DFT results

| Formula | Symmetry | System | Method | Remark | Result | measured |
|---|---|---|---|---|---|---|
| BaMgBiH | P3m1 | - | HSE06 | - | lattice constant a 4.823 Å; lattice parameter c 5.301 Å; ρ 5.777 g cm⁻³; average nearest-neighbour interatomic distance 2.367 Å | - |
| SrPb2O2Br2 | C2/m | - | rVV10 | - | incompressibility 27 GPa | - |
| TaVIr$_{2}$ | I$\bar{4}$m2 | - | HSE06 | - | incompressibility 307 GPa | - |
| Ca$_{2}$NiSbO$_{6}$ | Fm$\bar{3}$m | - | r2SCAN | - | ρ 5.198 g cm⁻³; average nearest-neighbour interatomic distance 2.064 Å; lattice constant a 7.695 Å; Ca–neighbour distance averaged over the 12 closest atoms 2.721 Å | - |
| hexagonal lithium iodide | - | - | PBEsol+D3(BJ) | - | volume per atom 30.2 Å³/atom | LiI (Fm-3m): volume = 27.00 Å³/atom (diffraction) |
| ordered Mg$_{0.5}$Cd$_{0.5}$S$_{0.5}$Te$_{0.5}$ | P3m1 | - | HSE06 | - | computed bandgap 1.55 eV | - |
| In3B2P2Sb3 | R3m | - | PBEsol | - | mean density of states in a window of roughly ±0.2 eV centred on E$_{F}$ 0.224 states/eV per atom | - |
| Ti6N | P-31m | +1.5% biaxial strain in the (0001) plane, other dimensions held | HSE06 | - | lowest zone-center optical phonon frequency (negative if imaginary) 175.2 cm^-1 | - |
| CaPbCl$_{4}$ | P4/mmm | - | PBEsol | - | incompressibility 43 GPa | - |
| GdAlTe$_{2}$ | P1 | - | r2SCAN | - | magnetization M 1.75 Bohr magnetons per atom | - |
| ordered In$_{0.75}$Al$_{0.25}$As$_{0.5}$Sb$_{0.5}$ | Pmm2 | +2% uniaxial strain along [010] | PBEsol | - | volume per atom 30.1 Å³/atom | - |
| Cd2HgZnS4 | P-4m2 | - | PBEsol | doubtful | direction-averaged optical dielectric constant 7.929; directionally averaged long-wavelength refractive index 2.816 | - |
| CaZn$_{4}$Si$_{3}$ | P4/mmm | - | PET-OMat-S (machine-learned potential) | - | elastic constant C$_{44}$ 43.53 GPa; ν (Hill average) 0.306; longitudinal wave speed c$_{L}$ in a polycrystal 4.912 km/s; polycrystalline shear wave velocity 2.596 km/s; Debye temperature from elastic wave velocities 329.5 K | - |
| Al$_{2}$NP | P3m1 | - | PBEsol | - | elastic constant C$_{44}$ 43.78 GPa; ν (Hill average) 0.301; estimated Vickers hardness (empirical correlation) 8.094 GPa; longitudinal wave speed c$_{L}$ in a polycrystal 8.284 km/s; polycrystalline shear wave velocity 4.419 km/s; Debye temperature from elastic wave velocities 596.4 K | - |
| A15 V$_{3}$Al | - | +1.5% uniaxial strain along [110] | MACE-MPA-0 (machine-learned potential) | doubtful: the cells may differ in a second way, such as a distortion that only some of them made, so their differences needn't come from the stated change; without LO-TO splitting | top zone-centre optical mode 301 cm^-1 | - |
| BaCaMo4O8 | Amm2 | - | PET-OMat-S (machine-learned potential) | doubtful: it relaxed to a cell whose proportions differ from the given one's by over 8%; without LO-TO splitting | top zone-centre optical mode 583 cm^-1 | - |